Calculated properties

Task: estimate the MACE-MPA-0 (machine-learned potential) result for Ru2GeSi (P21/m, No. 11).
Answer: lowest q = 0 optical phonon frequency ν_opt (minus sign if imaginary) 110.2 cm⁻¹

Q: What does PBE+D3(BJ) give for WMoSe3Te (P3m1, No. 156)?
A: The mean atomic volume is 20.8 Å3/atom.

Task: estimate the DFT-PBEsol result for LuBiIn2O6 (P-3m1).
Answer: hole eff. mass (directional harmonic avg.) 1.587 m0

Q: What does DFT-PBEsol give for HfZrNb2N4 (Pmmm, No. 47) (+2.25% biaxial (100) strain at constant perpendicular cell length)?
A: The density of electronic states g(E) within roughly 0.2 eV on either side of the Fermi level is 0.475 states/eV per atom.

Q: What does HSE06@PBE give for a sheet of NaNbCl6?
A: The CBM depth below vacuum is 4.64 eV.

Q: What does GW (G0W0 from PBE) give for VCoSi (F-43m, No. 216) (+1% (001) biaxial strain)?
A: The calculated bandgap energy is 0.76 eV.

Task: estimate the PBE+D3(BJ) result for In3GaTeSe3 (Pm).
Answer: compression modulus 27 GPa

Q: What does PBE0@PBE give for a two-dimensional structure of TlTeCl?
A: The calculated smallest valence-to-conduction band gap at the same k-point is 2.341 eV.

Q: What does PBE+U give for Ag2Mn2TeO6 (C2/m, No. 12)?
A: The a-axis lattice constant is 5.583 Å, the b-axis lattice constant is 9.663 Å, the c lattice constant is 6.412 Å and the β (conventional cell) is 98.80 deg.

Q: What does DFT-PBE give for CoNi2B3 (Amm2, No. 38) (+1% (001) biaxial strain)?
A: The maximum first-shell Co–neighbour separation r_max is 2.182 Å and the (001) out-of-plane strain is -0.743 %.

Task: estimate the DFT (LDA) result for PdNi3Sn4 (Pm, No. 6).
Answer: density of electronic states g(E) within roughly 0.2 eV on either side of the Fermi level 0.294 states/eV per atom

Q: What does PBE+D3(BJ) give for W3TaS6Se2 (Imm2, No. 44)?
A: The mean atomic volume is 18.3 Å3/atom.

Q: What does CHGNet 0.3.0 (machine-learned potential) give for β-tridymite SiO2 (+1.5% [0001]/[1-100] shear strain)?
A: The strain energy Es is 0.473 meV atom⁻¹ and the τ_shear is 0.588 GPa.

Q: What does optB88-vdW give for AuAlTe2 (P3m1, No. 156) (-1.2% (0001) biaxial strain)?
A: The density of electronic states g(E) within roughly 0.2 eV on either side of the Fermi level is 0.264 states/eV per atom, the mean Fermi velocity ⟨vF⟩ is 2.676 10⁵ m/s, the strain energy Es is 1.855 meV atom⁻¹ and the mean in-plane stress σ∥ (positive = tensile) is -0.593 GPa.

Task: estimate the DFT-PBEsol result for GeSnSi4N8 (P1) (+1.2% uniaxial strain along [100]) (remark: doubtful).
Answer: hole eff. mass (directional harmonic avg.) 1.323 m0

Q: What does PET-OMAD-S (machine-learned potential) give for Sc3RuIr2P3 (Amm2) (-2% biaxial strain in the (010) plane)?
A: The mean atomic volume is 14.3 Å3/atom.

Task: estimate the optB88-vdW result for AgIn (P4/mmm, No. 123) (initialized in the P4/mmm phase).
Answer: mean atomic volume 21.5 Å3/atom

Q: What does hybrid DFT (HSE06) give for In4TeSe2S (Fmm2)?
A: The calculated smallest valence-to-conduction band gap at the same k-point is 0.390 eV.

Q: What does DFT-PBE give for Na4TeO5 (P-1, No. 2) (-1.2% (100) biaxial strain)?
A: The a-axis lattice constant is 5.788 Å, the b-axis lattice constant is 5.746 Å, the c lattice constant is 8.529 Å, the theoretical density is 3.954 g cm⁻³, the mean distance to the closest neighbouring atom is 2.109 Å and the minimum first-shell coordination distance d_min of Na is 2.303 Å.
Experimentally, Na4TeO5 (P-1) has a = 5.563, b = 5.714, c = 8.462 Å (on the paper's own axes).

Task: estimate the DFT-PBE result for ZrMoN2 (P-3m1, No. 164) (remark: doubtful: it includes the strain energy of another functional's geometry).
Answer: enthalpy of formation -0.89 eV per atom

Q: What does DFT-PBE give for TbRh4Co (Cmcm)?
A: The mean atomic volume is 16.1 Å3/atom.

Task: estimate the r²SCAN+rVV10 result for a two-dimensional structure of Pb3Ge5S3Se5 (with the lattice vectors of Sn3Ge5S3Se5).
Answer: electron effective mass 0.48 m0

Task: estimate the DFT-PBE result for InCuH2O2 (P-4m2, No. 115) (with the lattice vectors of NaCuH2O2).
Answer: mean distance to the closest neighbouring atom 1.408 Å and average In-site bond length (4 nearest neighbors) 2.251 Å

Task: estimate the MACE-MPA-0 (machine-learned potential) result for Hg4SSe3 (Cm, No. 8).
Answer: compression modulus 41 GPa